{"compound": "rhombohedral Cs2B12I12", "space_group": "R-3", "method": "r²SCAN", "density [g/cm³]": 3.80, "energy above competing phases [meV/atom]": -167, "cohesive energy [eV/atom]": 4.00}
{"compound": "C40 CrSi2", "space_group": "P6222", "method": "r²SCAN", "volume [Å³/atom]": 11.6, "experiment": "volume 12.02 Å³/atom (diffraction)"}
{"compound": "Pt2Ag", "space_group": "P-3m1", "method": "the RPA on formation and cohesion (on r2SCAN's orbitals)", "cohesive energy by the RPA [eV per atom]": 4.60, "formation energy by the RPA [eV per atom]": 0.033}
{"compound": "triclinic Li5Ni2CoMn2O10", "space_group": "P1", "method": "r2SCAN+U", "largest atomic moment [μB]": 2.66, "magnetisation [T]": 0.00, "lead of parallel spins over the best other order [meV per magnetic atom]": -14}
{"compound": "tetragonal ScIr2Si2(001) slab", "space_group": "I4/mmm", "method": "r²SCAN", "surface energy [J/m2]": 1.59}
{"compound": "monoclinic C6H5OF(10-2) slab", "space_group": "P21", "method": "r2SCAN+rVV10", "ionization energy [eV]": 6.05}
{"compound": "rhombohedral Ba6Ga5N", "space_group": "R-3c", "method": "r²SCAN", "net magnetic moment [μB/atom]": 0.00}
{"compound": "cubic Li6MgI8", "space_group": "Fm-3m", "method": "r²SCAN", "volume [Å³/atom]": 29.1}
{"compound": "tetragonal Sr3Ru2O7", "method": "r2SCAN+DMFT at 600 K, paramagnetic", "instantaneous local moment by DMFT [μB]": 1.816, "lasting local moment by DMFT [μB]": 1.17, "paramagnet's gap by DMFT [eV]": 0.0}
{"compound": "elpasolite Cs2NaYCl6", "method": "r2SCAN+rVV10", "calculated band gap [eV]": 5.59}
{"compound": "cubic Fe5Rh3", "space_group": "Im-3m", "method": "r²SCAN", "net magnetic moment [μB/atom]": 2.31}
{"compound": "tetragonal Fe6CoSi", "space_group": "P4/mmm", "method": "r²SCAN", "bulk modulus [GPa]": 183}
{"compound": "orthorhombic GeAsSe", "space_group": "Pnna", "method": "r2SCAN+rVV10", "net magnetic moment [μB/atom]": 0.00}
{"compound": "alpha-Ta2C", "space_group": "P-3m1", "method": "r²SCAN", "shear modulus [GPa]": 149, "Young's modulus [GPa]": 377}
{"compound": "orthorhombic Y3Ru(010) slab", "space_group": "Pnma", "method": "r²SCAN", "surface energy [J/m2]": 1.06}
{"compound": "monoclinic RbBS3", "space_group": "P21/c", "method": "HSE", "calculated band gap [eV]": 3.47}
{"compound": "C15b LaMgNi4(331) slab", "method": "r²SCAN", "surface energy [J/m2]": 1.48}
{"compound": "cubic PtAsP", "space_group": "P213", "method": "HSE", "calculated band gap [eV]": 1.12}
{"compound": "zinc-blende InP", "space_group": "F-43m", "method": "r2SCAN+rVV10", "net magnetic moment [μB/atom]": 0.00}
{"compound": "orthorhombic CaLa2Ag4Zn2Al5", "space_group": "Immm", "method": "r²SCAN", "density [g/cm³]": 5.82, "cohesive energy [eV/atom]": 3.37, "states at Fermi level [per eV per atom]": 0.332}
{"compound": "cubic InAl3Sb4", "space_group": "P-43m", "method": "r2SCAN+rVV10", "density [g/cm³]": 4.66, "energy above competing phases [meV/atom]": 6, "cohesive energy [eV/atom]": 3.36}
{"compound": "Ti2PbC", "space_group": "P63/mmc", "method": "r²SCAN", "shear modulus [GPa]": 81, "Young's modulus [GPa]": 201}
{"compound": "tetragonal MgNi2Si2(105) slab", "space_group": "I4/mmm", "system": "no spin", "method": "r²SCAN", "surface energy [J/m2]": 1.37}
{"compound": "CuAl3P2Se2", "space_group": "P-4m2", "method": "HSE06, with r2SCAN's spin-orbit correction", "calculated band gap in the cell [eV]": 1.88}
{"compound": "trigonal K2SnAs2Se6", "space_group": "P-3", "method": "r2SCAN+rVV10", "bulk modulus [GPa]": 29}
{"compound": "monoclinic Mg4CdO5", "space_group": "C2/m", "method": "r²SCAN", "volume [Å³/atom]": 10.1}
{"compound": "orthorhombic CaNbO3", "space_group": "Pnma", "method": "r²SCAN", "density [g/cm³]": 4.92, "energy above competing phases [meV/atom]": 62, "cohesive energy [eV/atom]": 6.47, "states at Fermi level [per eV per atom]": 0.33}
{"compound": "monoclinic Cd2Sn2AsP3", "space_group": "C2", "method": "r²SCAN", "calculated least direct gap [eV]": 0.57}
{"compound": "rhombohedral Fe5Ni2", "space_group": "R-3m", "system": "double counting: fixed, kelvin: 600", "method": "r2SCAN+DMFT at 600 K with a fixed double counting, paramagnetic", "paramagnet's gap by DMFT [eV]": 0.0, "paramagnet's largest lasting local moment along one axis by DMFT [μB]": 2.26, "largest instantaneous local moment along one axis by DMFT [μB]": 2.59}
{"compound": "CrCl2F", "space_group": "C2/m", "method": "r2SCAN+rVV10", "remark": "the magnetic order is undecided", "net magnetic moment [μB/atom]": 0.75}
{"compound": "Cu3Ge", "space_group": "P63/mmc", "method": "r²SCAN", "net magnetic moment [μB/atom]": 0.00}
{"compound": "tetragonal K4ZrTe4", "space_group": "P42/nmc", "method": "r2SCAN+rVV10", "bulk modulus [GPa]": 16}